- wurtzite gallium monophosphide: DFT-PBEsol calculated minimum vertical band gap 1.298 eV [experiment: GaP (P63mc): band gap = 2.19 eV (nanostructure, film, 10 K, photoluminescence excitation)]
- rhombohedral Pb₂TeBr₂ in R-3m, No. 166: DD-RSH-CAM calculated minimum vertical band gap 2.497 eV
- orthorhombic LaSeCl in Pnma, No. 62, with the lattice vectors of LaTeCl: evGW0@r²SCAN calculated minimum vertical band gap 3.678 eV
- tetragonal NaAgHgSiTe₄ in I-4, No. 82: DFT-PBEsol calculated minimum vertical band gap 0.630 eV
- BiCuO2 in P63/mmc: DFT-PBEsol calculated minimum vertical band gap 1.228 eV
- cubic PbTiF₆ (lead titanium fluoride) in Fm-3m, No. 225: HSEsol calculated minimum vertical band gap 5.484 eV, hole eff. mass (directional harmonic avg.) 0.664 mₑ, Hill shear modulus 18.39 GPa, E_Hill 49.81 GPa, C11 139.1 GPa, C12 15.84 GPa
- Cd2Si2AsP3 in C2: GW (G₀W₀@HSE06) calculated minimum vertical band gap 1.990 eV
- Cd2HgS3 in Imm2: HSE06@PBE calculated minimum vertical band gap 1.445 eV
- rhombohedral barium bismuth oxide in R-3, No. 148, +1.5% biaxial strain parallel to (11-20): MN15-L (remark: doubtful: the cells may differ in a second way, such as a distortion that only some of them made, so their differences needn't come from the stated change) calculated minimum vertical band gap 1.394 eV
- trigonal Ga₂AlBP₄ in P3m1, No. 156, +3% biaxial (10-10) strain at constant perpendicular cell length: DSH calculated minimum vertical band gap 1.291 eV
- Cs2Pb2O3 in R-3m: DFT-r2SCAN calculated minimum vertical band gap 1.636 eV
- rhombohedral Pb₃SnO₆ (lead tin oxide) in R-3, No. 148, uniaxial strain ∥ [11-20]: +2%, transverse dimensions constant: WC calculated minimum vertical band gap 1.328 eV